DFT results

Task: estimate the DFT-r2SCAN result for Heusler Co₂FeGe (+1.6% [111] uniaxial strain, lateral dimensions fixed).
Answer: electronic density of states near the Fermi level (within about 0.2 eV) 0.155 states/eV per atom, Fermi velocity averaged over the Fermi surface 9.790 10⁵ m/s, DOS spin polarization near EF 98.78 %, maximum local spin moment 3.150 μB, strain energy Es 3.403 meV/atom and uniaxial stress σ (positive in tension) 5.732 GPa

Experimentally, LiRbS (P4/nmm) has a volume of 23.67 Å³/atom (diffraction).
Task: estimate the MS2 result for LiRbS (space group P6̄m2).
Answer: V/N 24.8 Å³ per atom

Task: estimate the vdW-DF3-opt1 result for B₃P₂N (space group Cmcm).
Answer: formation energy -0.33 eV atom⁻¹

Task: estimate the SCAN result for AlCuNiZr (space group F4̄3m) (remark: doubtful: it includes the strain energy of another functional's geometry).
Answer: formation energy -0.59 eV atom⁻¹

Q: What does DFT-PBEsol give for AlGa₃N₃As (space group P3m1)?
A: The V/N is 13.5 Å³ per atom.

Q: What does PET-OMAD-S (machine-learned potential) give for NaSr2LiCl6 (space group R3)?
A: The K0 is 21 GPa.

Q: What does MS-B86bl give for AlMn₄Nb (space group F4̄3m) (remark: doubtful)?
A: The formation energy is -0.13 eV atom⁻¹.

Task: estimate the PET-OMat-S (machine-learned potential) result for VTiSi (space group P4/nmm).
Answer: shear modulus (VRH average) 52.16 GPa, modulus of elasticity (Hill average) 140.1 GPa, elastic tensor component C11 188.6 GPa, elastic tensor component C12 148.9 GPa, elastic tensor component C13 83.98 GPa and elastic tensor component C33 335.8 GPa

In experiments on Ca (Fm-3m), the Poisson's ratio is 0.3 (polycrystal, 298 K), the longitudinal speed of sound is 4.39 km/s and the transverse speed of sound is 2.49 km/s. In experiments on Ca (fcc, Fm-3m), the Debye temperature is 230 K (298 K, calorimetric).
Task: estimate the PET-OMAD-S (machine-learned potential) result for hcp Ca (space group P6₃/mmc).
Answer: elastic tensor component C44 7.43 GPa, frequency of the highest optical mode at Γ in the computed cell 155.2 cm⁻¹, ν_VRH 0.306, longitudinal wave velocity of the polycrystalline aggregate 4.170 km/s, S-wave velocity of the polycrystalline material 2.203 km/s and Debye temperature derived from elastic moduli 213.3 K

Q: What does DFT-PBEsol give for PtCu₂Ag (space group Ama2)?
A: The V/N is 13.7 Å³ per atom.

Experimentally, Nb2Sr2O7 (Cmc21) has a volume of 13.58 Å³/atom (diffraction).
Q: What does DFT-HSE06 give for layered perovskite Nb₂Sr₂O₇ (space group Cmc2₁)?
A: The V/N is 13.9 Å³ per atom.

Q: What does HISS give for NiCo₂YB (space group P4/mmm) (remark: doubtful: a missing or small moment may come from starting with too little spin, or none)?
A: The V/N is 11.9 Å³ per atom.